Computed values

Within r²SCAN, dipotassium cyanamide [C2/m] is found to have an average QTAIM charge of K of 0.83 e, an average QTAIM charge of C of 1.57 e and an average QTAIM charge of N of -1.62 e. Ba2CaCu3F14 [C2/c] was studied in r²SCAN, where its bulk modulus K equals 70 GPa. gold monofluoride [P21/m] was studied in r2SCAN+rVV10, where its formation energy from the elements equals -0.75 eV atom⁻¹. Within r2SCAN+rVV10, Y6PdBi2 [P-62m] is found to have a shortest Y–Pd bond length of 2.90 angstrom and a shortest Y–Bi bond length of 3.27 angstrom. KCu2H3Se2O10 [C2/m] was studied in r2SCAN shifted to the HSE06 gap, where its E_onset (direct absorption, α = 1/μm) equals 3.98 eV, its calculated onset energy in excess of the band gap Eg equals 0.10 eV, its E_onset (direct absorption, α = 10/μm) equals 4.39 eV, its α at 589 nm (direct transitions only) equals 0.00 per μm and its theoretical maximum power conversion efficiency of a 0.5 μm thick solar cell from direct absorption equals 0.0 %. Within r²SCAN, La2Ni2Ag [P4/mbm] is found to have a number of electrons in occupied 5d states per La atom of 2.4, a barycentre of the filled part of the La 5d band referenced to the Fermi energy of -2.10 eV, a number of electrons in occupied 4f states per La atom of 0.2, a barycentre of the filled part of the La 4f band referenced to the Fermi energy of -1.54 eV, a number of electrons in occupied 3d states per Ni atom of 8.9 and a barycentre of the filled part of the Ni 3d band referenced to the Fermi energy of -1.68 eV. K2UBrCl6 [P1] was studied in r2SCAN+U, where its Vzz(Br) equals -3.75 ×10²¹ V/m², its Br-site field-gradient asymmetry parameter equals 0.85, its Br quadrupolar coupling constant CQ (absolute value) equals 28.0 MHz and its highest ν_NQR(Br) equals 15.6 MHz. Ca4InSi3 [Pmm2] was studied in r²SCAN, where its DOS at the Fermi level equals 0.18 per eV per atom. Within r²SCAN, Sc4AuGaC2 [P-6m2] is found to have an average QTAIM atomic volume of Sc of 10.6 Å^3, an average QTAIM atomic volume of Au of 27.5 Å^3, an average QTAIM atomic volume of Ga of 29.7 Å^3 and an average QTAIM atomic volume of C of 17.8 Å^3. MgNi5As2 [Immm] was studied in r²SCAN, where its DOS at the Fermi level equals 0.59 per eV per atom. Ca6N3H2I [P-3m1] was studied in HSE06, where its calculated energy gap equals 2.80 eV. KGaSi [P-6m2] was studied in r²SCAN, where its B/G equals 1.34, its longitudinal speed of sound equals 5.12 km/s, its transverse elastic wave velocity vt equals 3.13 km/s, its average sound velocity equals 3.46 km/s, its Debye temperature TD equals 343 K and its theoretical minimum κL equals 0.70 W m⁻¹ K⁻¹. NiPd3Ge2 [Ibam] was studied in r²SCAN, where its V/N equals 14.5 Å3/atom. Within r2SCAN+U, FeAl2F9 [P-3m1] is found to have an in-plane (ab) hole effective mass of 3.3 m_e and a mh* along c of 4.4 m_e. BiAlO3 [R3m] was studied in r²SCAN, where its ∂Eg/∂p equals -9.1 meV/GPa, its calculated band gap volume deformation potential equals 1.18 eV, its calculated rate of change of the minimum vertical gap with the natural logarithm of volume equals 3.25 eV and its inverse volume compressibility equals 130 GPa. K2CdP2O7 [C2/c] was studied in r²SCAN, where its bulk modulus K equals 60 GPa. Within r2SCAN+rVV10, FrNdZnSe3 [Cmcm] is found to have a shortest Zn–Se bond length of 2.43 angstrom, a shortest Nd–Se bond length of 2.93 angstrom and a shortest Fr–Se bond length of 3.68 angstrom. Within r2SCAN+rVV10, C10H14AgNO6S [P21] is found to have a number of electrons in occupied 4d states per Ag atom of 9.9, a centre of gravity of the occupied Ag 4d states with respect to the top of the valence band of -2.34 eV, a number of electrons in occupied 2p states per C atom of 2.8, a centre of gravity of the occupied C 2p states with respect to the top of the valence band of -5.36 eV, a number of electrons in occupied 2p states per O atom of 4.9 and a centre of gravity of the occupied O 2p states with respect to the top of the valence band of -4.73 eV. Within HSE06, LiMnInCl4 [P21/m] is found to have a calculated energy gap of 4.40 eV. Within r2SCAN+U, Sr2ErCu2GaO7 [Ima2] is found to have a Cu quadrupolar coupling constant CQ (absolute value) of 49.2 MHz, a highest ν_NQR(Cu) of 24.6 MHz, a Vzz(Ga) of -9.31 ×10²¹ V/m², a Ga-site field-gradient asymmetry parameter of 0.22, a Ga quadrupolar coupling constant CQ (absolute value) of 38.5 MHz and a highest ν_NQR(Ga) of 19.4 MHz. GdRhPt [Imma] was studied in r²SCAN, where its interband imaginary permittivity ε″ at 3 eV equals 15 and its interband imaginary permittivity ε″ at 5 eV equals 7.2. Ba2CaPt4Sb3 [P-4m2] was studied in r2SCAN+rVV10, where its shortest Pt–Sb bond length equals 2.65 angstrom, its shortest Ca–Pt bond length equals 2.80 angstrom and its shortest Ba–Pt bond length equals 3.50 angstrom. pilsenite (Bi4Te3) [R-3m] was studied in HSE06, where its calculated E_gap with SO coupling equals 0.00 eV. Mg3PdIn [C2/m] was studied in r²SCAN, where its In quadrupolar coupling constant CQ (absolute value) equals 75.1 MHz and its highest ν_NQR(In) equals 11.7 MHz. TmFe4B [P6/mmm] was studied in r²SCAN, where its formation energy from the elements equals -0.20 eV atom⁻¹. Within r2SCAN+rVV10, platinum ditelluride [P63mc] is found to have a free-carrier plasma frequency of 2.27 eV, a root mean square (RMS) electron velocity on the Fermi surface of 4.11 ×10⁵ m/s, a resistivity–mean free path product (ρλ) of 42.0 ×10⁻¹⁶ Ω m², a smallest principal plasma frequency of 2.23 eV, a plasma frequency along the direction where it is highest of 2.29 eV and a ρ0λ along the best axis of 40.4 ×10⁻¹⁶ Ω m². In experiments on PtTe2 (P-3m1), the plasma energy is 3.43 eV (in the basal plane, 10 K, Drude-Lorentz fit to infrared conductivity). NpTe2 [P4/nmm] was studied in r2SCAN+rVV10, where its formation energy from the elements equals -1.22 eV atom⁻¹. Within r²SCAN, Sc4Zn3Ge [R-3m] is found to have a bulk resistivity times mean free path along the axis where the product is largest of 17.7 ×10⁻¹⁶ Ω m². MnPdCuGa [F-43m] was studied in r²SCAN, where its V/N equals 13.9 Å3/atom. Within r²SCAN, Ni2PtSi4 [R-3m] is found to have an average QTAIM atomic volume of Ni of 12.8 Å^3, an average QTAIM atomic volume of Pt of 20.6 Å^3 and an average QTAIM atomic volume of Si of 12.2 Å^3. Within r2SCAN+U, FrNi(CO3)2 [R-3] is found to have a Vzz(C) of 2.94 ×10²¹ V/m², a C-site field-gradient asymmetry parameter of 0.00, a Vzz(O) of 10.5 ×10²¹ V/m², an O-site field-gradient asymmetry parameter of 0.49, an O quadrupolar coupling constant CQ (absolute value) of 6.47 MHz and a highest ν_NQR(O) of 1.86 MHz. LaCrF6 [Fm-3m] was studied in HSE06, where its calculated energy gap equals 6.01 eV.